First-principles data

When chalcopyrite copper aluminum diselenide (on the r2SCAN structure) is calculated with CAM-B3LYP, the computed band-gap energy is 5.0 eV. When it is measured, the band gap is 2.67 eV (chalcopyrite).

We ran QSGW on TlHgCl₃ (Pnma) (on the r2SCAN+rVV10 structure) and found that its computed band-gap energy is 5.1 eV. When it is measured, the band gap is 2.74 eV (single crystal, 292 K, optical absorption edge).

When bismuth oxyselenide (I4/mmm) (on the r2SCAN structure) is calculated with PBE0, the computed band-gap energy is 1.7 eV.

When rock-salt lithium hydride (on the r2SCAN structure) is calculated with LC-ωPBE, the computed band-gap energy is 8.9 eV.

We ran HSE06 with spin-orbit coupling on cadmoindite (cadmium indium sulfide) (on the r2SCAN structure) and found that its computed band-gap energy is 2.2 eV. Experiment gives CdIn2S4 (Fd-3m) a band gap of 2.28 eV (spinel, 300 K, indirect, allowed, optical).

When magnesium indium sulfide (Imma) (on the r2SCAN structure) is calculated with LC-ωPBE, the computed band-gap energy is 6.8 eV.

We ran PBE on Pb₄Ga₄GeS₁₂ (P-42₁c) and found that its computed band-gap energy is 2.4 eV. Measurements on it find a band gap of 2.28 eV (optical absorption edge).

When PbCu2O2 (C2/c) is calculated with LDA, the computed band-gap energy is 0.4 eV. When PbCu2O2 (C2/c) is measured, the band gap is 1.7 eV (powder, optical measurement).

We ran PBEsol-1/2 on BeTe (F-43m) (on the r2SCAN structure) and found that its computed band-gap energy is 3.4 eV. Experiment gives it a band gap of 2.8 eV (indirect).

We ran r2SCAN0 on Li₂In₂GeS₆ (Cc) (on the r2SCAN structure) and found that its computed band-gap energy is 4.0 eV. In experiments on Li2In2GeS6 (Cc), the band gap is 3.45 eV.

We ran HISS on α-vanadium(V) oxide (on the r2SCAN+rVV10 structure) and found that its computed band-gap energy is 4.0 eV. In experiments on it, the band gap is 2.1 eV.

We ran PBEsol on Y211 (Pnma) and found that its computed band-gap energy is 0.8 eV.

When EuMg₂Sb₂ (P-3m1) (on the r2SCAN+rVV10 structure) is calculated with LC-ωPBE, the computed band-gap energy is 4.9 eV.

We ran MS2 on skutterudite CeOs₄P₁₂ and found that its computed band-gap energy is 0.2 eV. As measured, it has an optical gap of 0.3 eV (filled skutterudite, optical).

When vacancy-ordered double perovskite cesium hexabromostannate (Fm-3m) (on the r2SCAN+rVV10 structure) is calculated with HSE06, the computed band-gap energy is 2.4 eV.

When cesium antimony bromide (P-3m1) (on the r2SCAN+rVV10 structure) is calculated with HISS, the computed band-gap energy is 2.6 eV. When it is measured, the optical gap is 2.52 eV (powder, absorption edge).

We ran revTPSS on orthorhombic palladium disulfide and found that its computed band-gap energy is 0.3 eV. In the lab, it shows a band gap of 0.7 eV.

We ran revTPSS on orthoferrite SmFeO₃ (remark: 4f levels left out) and found that its computed band-gap energy is 0.9 eV. As measured, it has an optical gap of 2.06 eV.

When Ba₅(BO₃)₃F (Pnma) (on the r2SCAN structure) is calculated with mBJ, the computed band-gap energy is 6.2 eV. In experiments on Ba5(BO3)3F (Pnma), the optical gap is 5.3 eV (orthorhombic, Sr5(BO3)3F type, single crystal, 300 K, optical absorption).

When brannerite-type magnesium metavanadate is calculated with r2SCAN+rVV10, the computed band-gap energy is 2.9 eV.

When C12A7 (I-4) is calculated with r2SCANh, the computed band-gap energy is 3.0 eV. In the lab, Ca12Al14O33 (C12A7, I-43d) shows a band gap of 7.0 eV.

When otavite (cadmium carbonate) (R-3c) is calculated with PBEsol, the computed band-gap energy is 2.8 eV.

We ran PBE+D3 on CaSi2B2O8 (Pnma) and found that its computed band-gap energy is 5.8 eV.

We ran r2SCAN+D3 on Ag2MoI4O14 (C2/c) and found that its computed band-gap energy is 2.1 eV.